DFT results

With rVV10, we obtain for orthorhombic WMoSe4 in #51 a lattice constant a of 13.17 Å, a lattice constant b of 3.362 Å, a lattice constant c of 5.823 Å, a density of 7.673 g/cm³, a mean distance to the nearest neighbour of 2.575 Å and a mean spacing of the layers of 6.585 Å.
Calculations on Na2BaNBr in P4/mmm with DFT-PBEsol yield a lattice constant a of 4.785 Å and a lattice constant c of 5.388 Å.
Calculations on tetragonal IrCu in #123 with DFT-PBEsol yield a lattice constant a of 2.654 Å, a lattice constant c of 3.671 Å, a density of 16.43 g/cm³, a mean distance to the nearest neighbour of 2.625 Å and a shortest distance between two atoms of 2.625 Å.
Calculations on tungsten incorporated on the tantalum sublattice (W_Ta) in ilmenite-type LiTaO3 (12.5% W doping) with DFT-PBE yield a lattice constant a of 5.253 Å, a lattice constant c of 14.44 Å, a mean distance from the doped site to its 6 nearest neighbours of 2.001 Å and a change in volume per atom of -0.426 %.
Calculations on sulfur incorporated on the iodine sublattice (S_I) in tetragonal Cs2FI in #127 (1/8 substitution) with DFT-r2SCAN yield a lattice constant a of 8.828 Å, a lattice constant c of 4.175 Å, a mean distance from the doped site to its 14 nearest neighbours of 4.058 Å and a change in volume per atom of -1.658 %.
With DFT-PBEsol, we obtain for nitrogen incorporated on the oxygen sublattice (N_O) (site 2 of 3) in monoclinic SnSe2O6 in #14 (4.17% N doping) a lattice constant a of 4.795 Å, a lattice constant b of 8.611 Å, a lattice constant c of 7.025 Å, a mean distance from the doped site to its nearest neighbour of 1.804 Å and a change in volume per atom of 0.093 %.
With rev-vdW-DF2, we obtain for nitrogen incorporated on the oxygen sublattice (N_O) (site 1 of 3) in tetragonal CuSn5O6 in #99 (8.33% N doping) a lattice constant a of 3.833 Å, a lattice constant c of 13.71 Å, a mean distance from the doped site to its 2 nearest neighbours of 1.920 Å and a change in volume per atom of -1.972 %.
Calculations on orthorhombic AlTaO4 in #65 with DFT-r2SCAN yield a lattice constant a of 6.384 Å, a lattice constant b of 6.492 Å and a lattice constant c of 2.991 Å.
Calculations on SiGe in Imm2 with DFT-PBEsol yield a lattice constant a of 3.916 Å, a lattice constant b of 3.920 Å, a lattice constant c of 16.62 Å, a density of 3.933 g/cm³, a mean distance to the nearest neighbour of 2.386 Å and a mean distance from Ge to its 4 nearest neighbours of 2.411 Å.
Calculations on cadmium incorporated on the indium sublattice (Cd_In) in monoclinic In2AuSb3 in #8 (1/10 substitution) with DFT-PBEsol yield a lattice constant a of 7.578 Å, a lattice constant b of 13.98 Å, a lattice constant c of 4.622 Å, a mean distance from the doped site to its 4 nearest neighbours of 2.800 Å and a change in volume per atom of -0.506 %.
Calculations on monoclinic LiCo2O4 in #10 with DFT-PBE yield a lattice constant a of 4.864 Å, a lattice constant b of 2.830 Å, a lattice constant c of 5.139 Å and a β of the conventional cell of 109.6 °. Measurements on it find a = 4.866, b = 2.81, c = 5.058 Å (X-ray powder diffraction, on the paper's own axes).
With DFT-PBEsol, we obtain for rhombohedral Al2NP in #160 a lattice constant a of 3.452 Å and a lattice constant c of 17.41 Å.
With PBE+D3(BJ), we obtain for As substituting for Te in Hf2SSe2Te in P3m1 (1 in 4) a lattice constant a of 3.603 Å, a lattice constant c of 12.56 Å, a mean distance from the doped site to its 3 nearest neighbours of 2.717 Å and a change in volume per atom of -2.185 %.
Calculations on sulfur incorporated on the nitrogen sublattice (S_N) (site 6 of 6) in trigonal InGa2Al3N6 in #156 (1/18 substitution) with DFT-PBEsol yield a lattice constant a of 3.229 Å, a lattice constant c of 16.04 Å, a mean distance from the doped site to its 3 nearest neighbours of 2.291 Å and a change in volume per atom of 4.437 %.
With DFT-r2SCAN, we obtain for nitrogen incorporated on the carbon sublattice (N_C) in hexagonal Re2C in #194 (1/8 substitution) a lattice constant a of 2.849 Å, a lattice constant c of 9.816 Å, a mean distance from the doped site to its 6 nearest neighbours of 2.165 Å and a change in volume per atom of -0.112 %.
With PBE+D3(BJ), we obtain for 3R-MoS2 in R3m a lattice constant a of 3.153 Å, a lattice constant c of 17.99 Å, a density of 5.147 g/cm³, a mean distance to the nearest neighbour of 2.400 Å and a mean spacing of the layers of 5.997 Å. Experimentally, it has a = 3.164 Å (3R) and a density of 5.0098 g/cm³ (3R, single crystal).